Task: estimate the HSE06 result for BaSi3O7 (#40).
Answer: computed bandgap energy 6.64 eV

Q: What does r2SCANh give for In12BeHg5Cu12S30 (#1)?
A: The computed bandgap energy is 0.79 eV.

Q: What does DD-RSH-CAM with spin-orbit coupling give for AlGaTe2 (#187)?
A: The computed bandgap energy is 1.10 eV.

Q: What does r2SCAN give for Zn3Zr (#225)?
A: The computed bandgap energy is 0.00 eV.

Q: What does HSE06 give for Sc2SrO4 (#227)?
A: The computed bandgap energy is 5.31 eV.

Task: estimate the r2SCAN result for BiNaS2 (#166).
Answer: computed bandgap energy 1.82 eV
In experiments on BiNaS2 (alloy, Fm-3m), the band gap is 1.4 eV (nanostructure, optical absorption).

Q: What does r2SCAN give for GeRuO4 (#65)?
A: The computed bandgap energy is 0.41 eV.

Task: estimate the HSE06 result for Tl3InZr2O10 (P-1).
Answer: computed bandgap energy 2.32 eV

Task: estimate the HSEsol result for In5CuS8 (#166).
Answer: computed bandgap energy 1.40 eV
Experiment gives In5CuS8 (alloy, Fd-3m) a band gap of 1.5 eV (optical gap).

Task: estimate the r2SCANh result for FeTaO4 (I41md).
Answer: computed bandgap energy 3.02 eV

Q: What does BEEF-vdW give for Ir3Si (#140)?
A: The computed bandgap energy is 0.00 eV.

Q: What does HSE06 give for Ac6RbP5Te2 (#194)?
A: The computed bandgap energy is 0.78 eV.

Task: estimate the r2SCAN result for YPd5Tl (Cmmm).
Answer: computed bandgap energy 0.00 eV

Task: estimate the HSE06 result for TcAu7HgSb7F48 (#2).
Answer: computed bandgap energy 1.86 eV

Task: estimate the GW (G0W0@r2SCAN) result for ScB3C3 (#189) (start: r²SCAN).
Answer: computed bandgap energy 1.02 eV

Task: estimate the HSE06 result for CaBiNiTaO6 (Pc).
Answer: computed bandgap energy 4.21 eV

Task: estimate the HSE06 result for ZnRhNbMg (#216).
Answer: computed bandgap energy 0.96 eV

Task: estimate the HSE06 result for Al4ZnAs4Te (#36).
Answer: computed bandgap energy 2.37 eV

Task: estimate the HSE06 result for Gd6CrO12 (R-3).
Answer: computed bandgap energy 1.69 eV

Q: What does r2SCAN+U+rVV10 give for CuCa2O2I2 (#124)?
A: The computed bandgap energy is 1.21 eV.

Q: What does HSE06 give for WB2S4 (#174)?
A: The computed bandgap energy is 2.29 eV.

Task: estimate the HSE06 result for KV2Mo2O12As (#19).
Answer: computed bandgap energy 2.57 eV

Task: estimate the r2SCAN result for CaSiF6 (#176).
Answer: computed bandgap energy 8.44 eV

Task: estimate the HSE06 result for Cr5Bi2O18 (#5).
Answer: computed bandgap energy 2.76 eV